DFT results

formula  symmetry  system  experimental value  functional  remark  result
In4Ga4Se7Te  #1  neutral V_{In} center (site 2 of 4), 32-atom host supercell  -  HSE06+D3(BJ)  -  calculated largest gap near E_F 0.884 eV; calculated HOMO-LUMO gap 0.000 eV
RbCdIrCl6  #149  -  -  HSE06 hybrid DFT  -  calculated largest gap near E_F 3.841 eV; calculated HOMO-LUMO gap 3.841 eV
LiTaO3  Cmcm  Sn substituting for Ta, 1 in 6  undoped LiTaO3 (R3c): band gap 4.8 eV  WC  -  calculated largest gap near E_F 2.904 eV; calculated HOMO-LUMO gap 0.130 eV
ZnGa2GeO6  #164  N_{O} center (next to 3 Ga), on 1 of 24 sublattice sites  -  PBE0  doubtful  calculated largest gap near E_F 1.730 eV
LiAlPb2O6  #146  Hg_{Li} center, on 1 of 4 sublattice sites  -  HSE06 hybrid DFT  -  calculated largest gap near E_F 1.223 eV; calculated HOMO-LUMO gap 0.000 eV
Ga2SSe2  #109  -  -  DD-r2SCANH  -  calculated largest gap near E_F 3.428 eV; calculated HOMO-LUMO gap 3.428 eV
Al6As5Sb  #25  Ge_{Al} center (site 1 of 4), on 1 of 12 sublattice sites  -  HSE06 hybrid DFT  -  calculated largest gap near E_F 0.924 eV; calculated HOMO-LUMO gap 0.000 eV
C2NH8Br  P21/m  -  -  DFT-LDA  -  calculated largest gap near E_F 4.823 eV; calculated HOMO-LUMO gap 4.823 eV
Sc2Se3  #12  -  Sc2Se3 (Fddd): band gap 2.13 eV  DFT (PBEsol)  -  calculated largest gap near E_F 0.347 eV; calculated HOMO-LUMO gap 0.347 eV
alpha-quartz SiO2  #152  neutral Cu_{i} center, 27-atom host supercell  undoped SiO2 (quartz, P3121): band gap 9.0 eV (approximate)  r2SCANh  -  calculated largest gap near E_F 2.001 eV; calculated HOMO-LUMO gap 1.374 eV; total spin magnetic moment of the cell 1 μ_B; largest atomic spin magnetic moment 0.236 μ_B
NbI5  #14  Zr_{Nb} center, 12.5% Zr-doped  undoped NbI5 (phase not stated): band gap 1.0 eV  HSE06+D3(BJ)  -  calculated largest gap near E_F 0.986 eV; calculated HOMO-LUMO gap 0.000 eV
MgLa2GeO6  #148  Nb_{La} center, on 1 of 8 sublattice sites  -  WC  -  calculated largest gap near E_F 3.089 eV; calculated HOMO-LUMO gap 0.000 eV
cubic BN  -  Cd_{B} center, on 1 of 27 sublattice sites  undoped BN (cubic, F-43m): band gap 6.4 eV  DD-PBE0  -  calculated largest gap near E_F 4.116 eV; calculated HOMO-LUMO gap 0.000 eV; total spin magnetic moment of the cell 1 μ_B; largest atomic spin magnetic moment 0.133 μ_B
Cd5HgSeTe5  #156  Zn_{Hg} center, on 1 of 4 sublattice sites  -  DD-RSH-CAM  -  calculated largest gap near E_F 1.262 eV; calculated HOMO-LUMO gap 1.262 eV
pyrite-type SnO2  -  Ni_{Sn} center, on 1 of 16 sublattice sites  undoped SnO2 (phase not stated): band gap 3.6 eV (bulk, approximate)  HSE06 hybrid DFT  -  calculated largest gap near E_F 2.585 eV; calculated HOMO-LUMO gap 2.585 eV
stannite-type Cu2CdSnS4  -  Co_{Sn} center, on 1 of 4 sublattice sites  undoped Cu2CdSnS4 (I-42m): band gap 1.38 eV  HSE12s  doubtful: the moment doesn't fit the electron count, so bands are partly filled on this k-mesh  calculated largest gap near E_F 1.262 eV; calculated HOMO-LUMO gap 0.000 eV; total spin magnetic moment of the cell 2.75 μ_B; largest atomic spin magnetic moment 2.540 μ_B
M-type GdTaO4  C2/c  La substituting for Ta, 1 in 4  -  DFT (PBEsol)  -  calculated largest gap near E_F 2.774 eV; calculated HOMO-LUMO gap 0.305 eV
Zn6S4SeTe  Cm  neutral S vacancy (site 3 of 4), 36-atom cell  -  DFT-LDA  -  calculated largest gap near E_F 1.007 eV; calculated HOMO-LUMO gap 1.007 eV
CuNbO3  #2  Ag_{Cu} center, on 1 of 6 sublattice sites  undoped CuNbO3 (C2/m): band gap 1.89 eV (powder, diffuse reflectance)  evGW@r2SCAN  -  calculated largest gap near E_F 2.384 eV; calculated HOMO-LUMO gap 2.384 eV
Ag2PbSnCl6  #146  neutral V_{Ag} center (site 1 of 2), 30-atom host supercell  -  TASK  -  calculated largest gap near E_F 2.932 eV; calculated HOMO-LUMO gap 0.709 eV
wurtzite ZnTe  P63mc  Bi substituting for Zn, 1 in 18  ZnTe (P63mc): band gap 2.3 eV (nanostructure, micro-photoluminescence of single nanowires at room temperature)  r2SCAN meta-GGA  -  calculated largest gap near E_F 1.334 eV; calculated HOMO-LUMO gap 0.000 eV
Ga6Al2As7Sb  #25  N_{As} center (site 3 of 4), on 1 of 14 sublattice sites  -  HSE06 hybrid DFT  -  calculated largest gap near E_F 0.851 eV; calculated HOMO-LUMO gap 0.851 eV
FrLiWO4  #82  -  -  HSE12  -  calculated largest gap near E_F 6.414 eV; calculated HOMO-LUMO gap 6.414 eV
CaTiF5  #15  Pb_{Ti} center, 16.7% Pb-doped  -  HISS  doubtful  calculated largest gap near E_F 2.984 eV